First-principles data

Mg2SnGeO6 in R3, #146 | MACE-MPA-0 (machine-learned potential) | speed of sound (shear waves, polycrystal) 3.968 km/s | elastic Debye temperature θD 593.0 K
(010) Sc2AlIn3N6 surface in C2/m, #12, d_slab = 9.5 Å | DFT-LDA | average nearest-neighbor distance ⟨dNN⟩ 2.090 Å | film thickness t from the outermost nuclear positions 7.882 Å | minimum interatomic distance 1.960 Å
r-boron nitride in R3m, #160 | DFT-LDA | hole effective mass (harmonic mean over directions) 0.891 m_0
(110) zincblende copper monochloride surface, d_slab = 7.5 Å | DFT (PBEsol) | EA 3.8 eV
Mn2V2O7 (manganese(II) pyrovanadate) in C2/m, #12 | WC | largest atomic spin magnetic moment 4.159 μB [observed: Mn2V2O7 (alpha, triclinic, P-1): ordered moment 5.19 μB (single crystal, for Mn, 4 K, single-crystal neutron diffraction refinement)]
Ga4SeS3 in Cm | HSE03 | theoretical smallest direct gap 2.127 eV
monoclinic hafnium(IV) oxide in P21/c, #14 | DFT-LDA | formation energy per atom -4.0 eV atom⁻¹ [observed: formation enthalpy -1140 kJ/mol (monoclinic, 298 K)]
WMoO4 in Cm, #8, freestanding sheet, 2 monolayers | PBE+D3(BJ) | effective mass of electrons 0.43 m_0
wurtzite indium mononitride, point defect C(N), C doping level: 12.5% | DFT (PBEsol) (remark: doubtful) | net spin magnetisation per cell 0.229 μB | largest atomic spin magnetic moment 0.053 μB
(11-20) Sr2AgAuBi2 surface in P-6m2, #187, d_slab = 7.4 Å | DFT (PBE) | surface energy per unit area 0.6 J/m^2
In2GaSeS3 in P3m1, #156, point defect Sb(In) (6-fold site), site fraction 1/8 | rev-vdW-DF2 | substitution energy E_sub 1.0 eV
(100) FeB-type zirconium monosilicide surface, d_slab = 3.5 Å | DFT (PBE) | vacuum work function 3.0 eV
(11-20) GaAlO3 surface in R-3, #148, d_slab = 7.3 Å | DFT (PBEsol) | average nearest-neighbor distance ⟨dNN⟩ 1.846 Å | film thickness t from the outermost nuclear positions 6.814 Å | minimum interatomic distance 1.759 Å
ZnCdIn4O8 in I-4m2 | HSE06@PBE | theoretical largest Eg near the Fermi energy 2.596 eV | theoretical energy gap between occupied and unoccupied states 2.596 eV
InGa2AlO6 in Cm, #8 | r2SCAN+D4 | formation energy per atom -2.3 eV atom⁻¹
(100) GaAlN2 surface in P-4m2, #115, d_slab = 11.0 Å | PBE0@PBE | theoretical band gap Eg 4.0 eV
HfSe2 (hafnium(IV) selenide) in P21/c, #14, (001)-oriented surface, d_slab = 16.2 Å | DFT-LDA (remark: doubtful: it includes the strain energy of another functional's geometry) | surface energy per unit area 0.8 J/m^2
Al4P2NAs in Pm, #6 | GFN1-xTB (tight binding) | bulk modulus 71 GPa
PbTiO3 (lead(II) titanate) in P-1, #2, point defect Al(Pb), site fraction 1/8 | DFT (PBE) (remark: doubtful) | net spin magnetisation per cell 0.332 μB | largest atomic spin magnetic moment 0.058 μB
(100) TiNiSi2 surface in Pmn21, #31, d_slab = 3.8 Å | MACE-MPA-0 (machine-learned potential) | surface energy per unit area 1.5 J/m^2
Ga5AsSb4 in Cm, #8 | DFT (PBE) (remark: doubtful: it includes the strain energy of another functional's geometry) | formation energy per atom -0.2 eV atom⁻¹
(110) CsCl-type LaZn surface, d_slab = 5.3 Å | PET-MAD-S 1.6 (machine-learned potential) | surface energy per unit area 0.9 J/m^2
NiAs-type NiTe in P63/mmc | r2SCAN meta-GGA | D(E) averaged from about 0.4 eV below to about 0.4 eV above EF 0.627 states/eV per atom
In2Al3As4P in Imm2, #44 | MACE-MPA-0 (machine-learned potential) | volume per atom 25 Å^3/atom
CdIn2, slab model of the (001) surface, t_film ≈ 8 Å, surface ∥ parent {111}_cubic | WC (remark: doubtful: the k-mesh, or the interpolation on it, may be too coarse) | D(E) averaged from about 0.2 eV below to about 0.2 eV above EF 0.639 states/eV per atom
InGa2Al3P6 in Cm | DFT (PBEsol) | crystallographic density Dx 3.421 g/cm^3 | average nearest-neighbor distance ⟨dNN⟩ 2.371 Å | a-axis length 6.769 Å | cell parameter along the b axis 11.73 Å | cell parameter along the c axis 6.758 Å | lattice angle β of the conventional cell 109.5 °
CoB (cobalt monoboride) in Pnma, #62, (001)-oriented surface, d_slab = 5.9 Å | DFT (PBE) | vacuum work function 5.1 eV
(110) rocksalt scandium monosulphide surface in Fm-3m, #225, d_slab = 9.1 Å | DFT (PBEsol) | vacuum work function 3.1 eV
Ti4AlSi3 in I4/mmm, #139, point defect As(Si) (next to 4 Si and 8 Ti), As doping level: 16.7% | rSCAN | D(E) averaged from about 0.4 eV below to about 0.4 eV above EF 0.575 states/eV per atom
MoReSe4 in C2/m, #12, freestanding sheet, 2 monolayers | PBE+D3(BJ) | cleavage energy 0.6 J/m^2
(010) TiNbO4 surface in Cmmm, #65, d_slab = 13.6 Å | CHGNet 0.3.0 (machine-learned potential) | surface energy per unit area 0.3 J/m^2
CoNiGeSi3, slab model of the (11-20) surface, thickness ≈ 8 Å, Pd substituted for the outermost Co | DFT-LDA | D(E) averaged from about 0.2 eV below to about 0.2 eV above EF 0.253 states/eV per atom